{"compound": "CsTlVCl6", "space_group": "C2", "method": "r²SCAN+U+rVV10", "me* along a [mₑ]": 4.0, "effective electron mass in the b direction [mₑ]": 11, "out-of-plane (⊥ ab) electron effective mass m* [mₑ]": 31}
{"compound": "BaCoBr4", "space_group": "I4_1/amd", "method": "DFT-HSE06", "computed Eg (direct) [eV]": 4.36}
{"compound": "C4H12AlF5N10", "space_group": "Fdd2", "method": "r²SCAN+rVV10", "V/N [Å³/atom]": 8.6, "experiment": "volume 8.75 Å³/atom (293 K, diffraction)"}
{"compound": "CaSb2S4", "space_group": "C2", "method": "r²SCAN+rVV10", "computed band gap Eg [eV]": 1.69}